PW91 run on cubic perovskite RbZnF3 in Pm-3m, +0.5% biaxial strain in the (111) plane (remark: doubtful) finished: directionally averaged hole effective mass (harmonic mean) = 1.191 mₑ
PBE run on ordered Al0.75Ga0.25As in P-43m finished: directionally averaged hole effective mass (harmonic mean) = 0.184 mₑ
PBEsol run on Hf4Ti3N7 in C2/m finished: density of electronic states g(E) within roughly 0.4 eV on either side of the Fermi level = 0.368 states/eV per atom
PBEsol run on MnFeCo3Ni3 in P-4m2 finished: atomic volume = 10.6 Å³ per atom
rev-vdW-DF2 run on TaNBr in R3m, under an applied pressure of 1 GPa finished: density of electronic states g(E) within roughly 0.2 eV on either side of the Fermi level = 0.463 states/eV per atom
PBE run on HfVTe4 in P2/m finished: density of electronic states g(E) within roughly 0.2 eV on either side of the Fermi level = 0.534 states/eV per atom, spin polarization near the Fermi level = 63.31 %, largest single-site spin moment (m_max) = 1.519 μ_B
LDA run on thortveitite-type Mn2P2O7 in C2/m, +1% biaxial strain in the (100) plane finished: atomic volume = 11.2 Å³ per atom; vs experiment: unstrained Mn2P2O7 (C2/m): volume = 11.45 Å³/atom (diffraction)
SevenNet-l3i5 (machine-learned potential) run on NbMoN2 in P3m1 finished: stiffness matrix element C44 = 100.2 GPa, Poisson's ratio νH in the Hill approximation = 0.338, longitudinal acoustic velocity (polycrystalline average) = 7.528 km s⁻¹, transverse wave speed cT in a polycrystalline solid = 3.724 km s⁻¹, elastic Debye temperature θD = 564.8 K
EDIP (force field) run on 2H-silicon carbide, initial structure: wurtzite finished: stiffness matrix element C44 = 142.2 GPa, total energy with respect to the P63mc structure = 0.00 meV/atom
PBE run on Fe2B2Si in Cmcm finished: heat of formation = -0.05 eV per atom
PBEsol run on ZrMoN2 in R-3m finished: atomic volume = 10.7 Å³ per atom
PBEsol run on ordered Sn0.5Ge0.5Se0.5Te0.5 in R3m, +1.12% shear deformation between [0001] and [1-100] (remark: doubtful) finished: directionally averaged hole effective mass (harmonic mean) = 0.158 mₑ
r2SCAN run on La4Rh3 in I-43d, +1% biaxial strain parallel to (110) finished: density of electronic states g(E) within roughly 0.4 eV on either side of the Fermi level = 0.552 states/eV per atom, strain energy = 1.125 meV/atom, average in-plane stress (tensile positive) = 0.748 GPa
BLYP run on Sc4YN5 in I4/mmm finished: heat of formation = -1.87 eV per atom
PW91 run on cubic dititanium carbide, +1.6% biaxial strain parallel to (110) finished: calculated band-gap energy = 0.00 eV
PBE run on Ta2Nb2AsBi3 in C2, +1% biaxial strain in the (001) plane finished: density of electronic states g(E) within roughly 0.2 eV on either side of the Fermi level = 0.280 states/eV per atom
PET-OMat-S (machine-learned potential) run on RuNiSi in F-43m (remark: without LO-TO splitting) finished: ω_max(Γ) = 276 1/cm
SevenNet-l3i5 (machine-learned potential) run on PbSrPt2O6 in P-6m2 finished: atomic volume = 15.1 Å³ per atom
PET-OMat-S (machine-learned potential) run on HfSiC2 in R3m finished: heat of formation = -0.03 eV per atom
PBE+D3(BJ) run on ordered W0.5Mo0.5S1.5Se0.5 in P3m1, under uniaxial strain of -1.5% in the [0001] direction finished: unit-cell parameter a = 3.185 Å, unit cell dimension c = 12.07 Å, ρ = 7.127 g/cm3, average nearest-neighbor distance = 2.425 Å, shortest S–X distance (X in the first shell) = 2.404 Å, first-shell S bond distance (max.) = 2.406 Å
SevenNet-l3i5 (machine-learned potential) run on HfZr in P-6m2, -1% biaxial strain in the (0001) plane finished: wavenumber of the lowest-lying optical phonon at the Brillouin zone centre (negative if imaginary) = 60.86 1/cm
r2SCAN run on CePd2Ga2 in P4/nmm, +1.5% biaxial strain parallel to (110) finished: magnetization M = 0.18 μ_B/atom
MEAM (force field) run on rock-salt TiN in Fm-3m, +3% uniaxial strain along [001], other dimensions held (remark: without LO-TO splitting) finished: ω_max(Γ) = 493 1/cm
HSE06@PBE run on Li16TaNbP8O in R3, +1.5% biaxial strain parallel to (0001), zero out-of-plane strain (remark: doubtful: the k-points may have missed a band edge, or a crossing of bands) finished: calculated band-gap energy = 2.52 eV
PBE run on InI, sheet, +1% uniaxial strain in its plane, at right angles to a shortest lattice vector finished: EA = 2.79 eV
MACE-MPA-0 (machine-learned potential) run on CuPt-ordered InP0.5As0.5 in R3m, +2% biaxial strain parallel to (0001) finished: atomic volume = 28.8 Å³ per atom
revPBE run on GaAl2Sb3 in P3m1 finished: calculated direct band gap = 0.621 eV
PBE run on germanium selenide, isolated sheet, +3% in-plane biaxial strain finished: strain energy = 10.92 meV/atom, average in-plane stress (tensile positive) = 1.237 N/m
PBE+rVV10L run on TiMo3Se4Te4 in P3m1, +2% biaxial strain parallel to (0001) finished: density of electronic states g(E) within roughly 0.4 eV on either side of the Fermi level = 0.319 states/eV per atom
PBEsol run on ordered Ga0.875Al0.125Sb in Pmm2, -1.6% biaxial strain parallel to (001) finished: strain energy = 4.191 meV/atom, average in-plane stress (tensile positive) = -1.430 GPa
mBJ run on CuPt-ordered In0.5Al0.5P, under uniaxial strain of +2.25% in the [11-20] direction finished: calculated band-gap energy = 2.01 eV; vs experiment: In0.5Al0.5P (alloy, F-43m): smallest direct gap = 2.69 eV (film, 5 K)
PET-MAD-S 1.6 (machine-learned potential) run on CsRbZrF6 in P-3m1, P-3m1 atomic arrangement with 100% mixed pairs finished: GH = 13.40 GPa, Young's modulus (Voigt–Reuss–Hill average) = 34.61 GPa, largest normal-mode wavenumber at the simulation cell's Brillouin-zone center = 565.8 1/cm, energy relative to the P3m1 ordering = -0.369 meV/atom, Poisson's ratio νH in the Hill approximation = 0.291, longitudinal acoustic velocity (polycrystalline average) = 3.278 km s⁻¹